[SCAN] PdHfSi (No. 62) (remark: doubtful: it includes the strain energy of another functional's geometry): energy of formation = -1.01 eV per atom
[PBEsol] WSn3S6Te2 (P3m1) (remark: doubtful: it includes the strain energy of another functional's geometry): energy of formation = -0.13 eV per atom
[r²SCAN+D4+SOC] Rb2SeBr4I2 (No. 12): energy of formation = -1.14 eV per atom
[PBEsol] Hg2InAlF4 (P1): energy of formation = -2.02 eV per atom
[PBEsol] ordered Sr0.5Ca0.5S (No. 166): energy of formation = -2.21 eV per atom
[PET-OMAD-S (machine-learned potential)] Al2Ga3N5 (Imm2): energy of formation = -0.95 eV per atom
[r2SCAN] K2Ga2S2TeSe (Pm): energy of formation = -0.90 eV per atom
[r2SCAN] V3NbIr4 (No. 139): energy of formation = -0.53 eV per atom
[rVV10] HgSn2O2Cl2 (No. 12): energy of formation = -1.13 eV per atom
[PBEsol] SnYRbBr6 (No. 149): energy of formation = -1.65 eV per atom
[vdW-DF] ZrOsIrAl (F-43m): energy of formation = -0.78 eV per atom
[r2SCAN] In2VF4 (No. 139): energy of formation = -2.25 eV per atom
[N12] AlAuS2 (No. 122): energy of formation = -0.48 eV per atom
[HSE06] CoAuSr2Si2 (No. 115) (remark: not the ground state; doubtful: it includes the strain energy of another functional's geometry): energy of formation = -0.40 eV per atom
[OFR2] PdMn2Cr (No. 225) (remark: doubtful): energy of formation = -0.02 eV per atom
[PET-OMat-S (machine-learned potential)] ordered Sr0.5Ca0.5PtGa2 (No. 38): energy of formation = -0.74 eV per atom
[r2SCAN] ordered Mg0.4Cd0.6S (No. 166): energy of formation = -1.11 eV per atom
[SevenNet-l3i5 (machine-learned potential)] In3AuNi4 (No. 123) (remark: doubtful: it relaxed to a cell whose proportions differ from the given one's by over 8%): energy of formation = -0.09 eV per atom
[LDA] TiCaF6 (No. 225) (remark: doubtful: it includes the strain energy of another functional's geometry): energy of formation = -3.85 eV per atom
[PBEsol] ordered KAgSe0.5Te0.5 (No. 187): energy of formation = -0.62 eV per atom
[r²SCAN+D3(BJ)-ATM] AlY2Si2 (No. 71): energy of formation = -0.81 eV per atom
[HSE06] Al2Na5 (No. 166): energy of formation = 0.13 eV per atom
[r2SCAN] Pb3Ge5 (No. 25): energy of formation = 0.19 eV per atom
[MS-PBEl] rhombohedral NbKO3: energy of formation = -2.49 eV per atom [experiment: NbKO3 (orthorhombic perovskite, Amm2): formation enthalpy = -1336 kJ/mol, or -2.769 eV/atom (powder, 298 K, oxide melt solution calorimetry with thermochemical cycle)]
[r2SCAN] ordered Al0.25In0.75P0.5Sb0.5 (No. 8): energy of formation = -0.31 eV per atom
[r²SCAN+D3(BJ)-ATM] MgB2Se4 (No. 87) (remark: doubtful: it includes the strain energy of another functional's geometry): energy of formation = -0.45 eV per atom
[r2SCAN] Co2CaSi2N (No. 139): energy of formation = -0.74 eV per atom
[r2SCAN] TiWPtAl5 (Pmm2): energy of formation = -0.45 eV per atom
[PBEsol] HgN2 (No. 12): energy of formation = 0.10 eV per atom
[r²SCAN+rVV10] NbZnF6 (No. 149) (remark: doubtful: a missing or small moment may come from starting with too little spin, or none): energy of formation = -2.95 eV per atom
[TM] Ca3SeSiC2 (Cmmm): energy of formation = -0.23 eV per atom
[r2SCAN] PbSrSSe (No. 123): energy of formation = -1.54 eV per atom